Simulation summary

We ran r2SCAN on Sc6Mg2B8F (P3m1) and found that its mean specific surface energy of the Wulff polyhedron is 0.97 J/m^2, its surface area fraction of the dominant form on the equilibrium crystal shape is 63 %, its equilibrium morphology flatness is 3.94, its elongation of the equilibrium morphology is 1, its Wadell sphericity of the Wulff polyhedron is 0.69 and its 5 nm particle formation energy is -0.809 eV per atom. When Co3Ni2Al4Si2 (Immm, No. 71) is calculated with r2SCAN, the shear modulus is 103 GPa and the Young modulus is 259 GPa. We ran r2SCAN on α-europium(II) metaborate (remark: the magnetic order is undecided) and found that its net spin moment is 1.0 μ_B/atom. We ran the Bethe-Salpeter equation (on r2SCAN's bands) on RbPaF6 (Cmme, No. 67) (gap: G0W0) and found that its BSE binding energy of the lowest singlet exciton is 3.274 eV, its energy of the first bright exciton relative to the lowest singlet exciton is 386 meV, its energy difference ΔE between the first non-dark singlet state and the lowest singlet state is 241 meV, its total oscillator strength density of the lowest-lying bright exciton is 0.14 per nm³, its oscillator strength of the first bright exciton along its strongest polarization direction is 0.4 per nm³ and its exciton singlet–triplet splitting is 278.3 meV. In experiments on Se (P3121), the ionisation energy is 6 eV (photoemission threshold). When the (10-10) surface of trigonal elemental selenium is calculated with r2SCAN+rVV10, the VBM depth below vacuum is 5.3 eV. We ran r2SCAN on VRu2Os3 (P-62m) and found that its mean atomic volume is 14 Å^3/atom. When ScHf6N8 (Fm-3m) is calculated with r2SCAN, the shear modulus is 185 GPa and the Young modulus is 447 GPa. When the (10-10) surface of Ba4Ca8H21F3 (P321, No. 150) is calculated with r2SCAN, the VBM depth below vacuum is 5.1 eV. We ran r2SCAN on TiRh11 (P-3m1, No. 164) and found that its theoretical E_gap is 0.0 eV. We ran r2SCAN+U on KCa6V4O17 (R-3m) and found that its formation enthalpy is -2.9 eV per atom. When Ag16In16TeSe16S15 (P1) is calculated with HSEsol, the theoretical E_gap is 1.1 eV. When Lu2SeS2 (C2/c, No. 15) is calculated with HSE06, the theoretical smallest direct gap is 3.47 eV and the theoretical SOC-corrected band gap is 3.04 eV. When Hf3Au2C2 (R-3m, No. 166) is calculated with r2SCAN, the compression modulus is 174 GPa. In the lab, InBr (Cmcm) shows a smallest direct gap of 2.33 eV (2 K, polarised reflection). When indium monobromide (Cmcm, No. 63) is calculated with HSE06, the theoretical smallest direct gap is 1.68 eV. We ran r2SCAN on TlV3O8 (P21/m, No. 11) and found that its shear modulus is 15 GPa and its Young modulus is 39 GPa. When CuReO4 (Cmcm) (elements: metals) is calculated with r2SCAN, the ΔE for the lowest-energy site swap of two unlike atoms is 4.97 eV. When Sc3Ag2Zn2 (I4/mmm, No. 139) is calculated with r2SCAN, the mean atomic volume is 19 Å^3/atom. When HgCdSeS (I212121, No. 24) is calculated with r2SCAN+rVV10, the formation enthalpy is -0.5 eV per atom. We ran r2SCAN on the (110) surface of NaSr5Mn6O18 (Cmc21) and found that its surface energy γ is 0.9 J/m^2. When Mg5FeO6 (C2/m) is calculated with r2SCAN+U, the max. atomic moment is 3.46 Bohr magnetons, the spontaneous magnetization is 0.00 T and the energy of the lowest non-ferromagnetic order relative to the ferromagnetic state is -1 meV per magnetic atom. When Sc8Ti13C19 (P3) is calculated with r2SCAN (remark: the magnetic order is undecided), the net spin moment is 0.0 μ_B/atom. When Nd2CuInS5 (Pnma, No. 62) is calculated with r2SCAN, the formation enthalpy is -1.6 eV per atom. When ZrSiSb (P4/nmm, No. 129) is calculated with r2SCAN, the formation enthalpy is -0.6 eV per atom. We ran PBEsol on NiRhAl2 (Fm-3m) and found that its shear modulus is 42 GPa and its Young modulus is 118 GPa.